Computed values

compound; symmetry; system; measured; theory; result
O'3-NaNiO2; C2/m; element: Na; -; r²SCAN; "mean binding energy of the Na 2.96 eV per atom; mean voltage for removing all the Na 2.96 V; swelling with the Na, against the emptied crystal 26.9 %; energy above rivals with all the Na removed 11 meV per atom; specific energy as a cathode for Na 697 Wh/kg"
GaGd3O6; Cmc21; -; -; r²SCAN; formation energy -3.35 eV per atom
CuTi2Sb3; P-4m2; -; -; r²SCAN; net magnetic moment 0.08 μB per atom
Al2NiFe; Fm-3m; double counting: fixed, kelvin: 600; -; PBEsol+DMFT at 600 K with a fixed double counting; magnetic ions' share of the states at the poorer edge of the gap by DMFT, taken as 0 if there is no gap or a wide band sets it 0.0 %
BaTiF6; P42/mcm; -; -; HSE06; calculated least direct gap 7.00 eV
Na4CoO4; P212121; -; -; r²SCAN; calculated least direct gap 1.40 eV
MnPt5As; P4/mmm; -; -; r²SCAN; "shear modulus 73 GPa; Young's modulus 196 GPa"
double perovskite IrCoLa2O6; -; -; -; r2SCAN+U; "density 8.25 g/cm³; energy above competing phases -9 meV/atom"
ZnSO4; I-4; gap: HSE06, wavelength: 589, thickness: 500; -; r2SCAN with independent particles and HSE06's gap, at 589 nm; "refractive index at 589 nm, if that lies below the direct gap 1.55; birefringence at 589 nm, if that lies below the direct gap 0.009"
SrMnSb2; Pnma; -; ordered moment = 3.8 μB (orthorhombic Pnma, for Mn, neutron diffraction); r2SCAN+rVV10; "largest atomic moment 4.13 μB; magnetisation 0.00 T; size of the spin polarisation at Fermi level 0.0 %; lead of parallel spins over the best other order -333 meV per magnetic atom"
BiRhTb; F-43m; -; -; r²SCAN; bulk modulus 98 GPa
GaCuO3; C2/m; -; -; r2SCAN+rVV10; net magnetic moment 0.00 μB per atom
CdTiB2O6; R-3c; -; -; r²SCAN; bulk modulus 154 GPa
Pt2EuKP2; P-3m1; -; -; r²SCAN; "density 7.96 g/cm³; energy above competing phases 67 meV/atom; cohesive energy 4.51 eV/atom; states at Fermi level 0.77 per eV per atom"
MnCuF4; P21/c; -; -; r2SCAN+U; "density 4.78 g/cm³; energy above competing phases 11 meV/atom"
AuCdGa; P-62m; -; -; r²SCAN; net magnetic moment 0.00 μB per atom
orthorhombic MnLaO3; -; u: 10.0, double counting: following, kelvin: 600; MnLaO3 (orthorhombic perovskite, Pnma): band gap = 1.3 eV; PBEsol+DMFT at 600 K with U = 10 eV, paramagnetic; "paramagnet's gap by DMFT 0.0 eV; paramagnet's largest lasting local moment along one axis by DMFT 3.9 μB; largest instantaneous local moment along one axis by DMFT 4.05 μB"
NbWC2; Pnma; -; -; PBE; net magnetic moment 0.00 μB per atom
Lu2PbSe4; I-4m2; -; -; HSE06; calculated least direct gap 2.11 eV
IrNaK2F6; Fm-3m; -; -; r²SCAN; volume 14.7 Å³ per atom
CrCoF6; P-1; start: HSE06; -; G₀W₀@HSE06; "band gap by G0W0 from HSE06 3.88 eV; least direct gap within one spin by G0W0 from HSE06 3.91 eV; splitting of the conduction edge between the spins by G0W0 from HSE06 3.99 eV; splitting of the valence edge between the spins by G0W0 from HSE06 2.03 eV"
perovskite CdCsF3; -; start: r²SCAN; -; G₀W₀@r2SCAN; "least direct gap by G0W0 from r2SCAN 8.44 eV; excess of the least direct gap over the band gap by G0W0 from r2SCAN 1.46 eV"
EuBr2; P42/mnm; -; EuBr2 (tetragonal, P4/n): formation enthalpy = -719.6 kJ/mol (298.15 K); r²SCAN; formation energy -2.29 eV per atom
Ni7O8; Fm-3m; -; -; PBE+U; static dielectric constant 11.4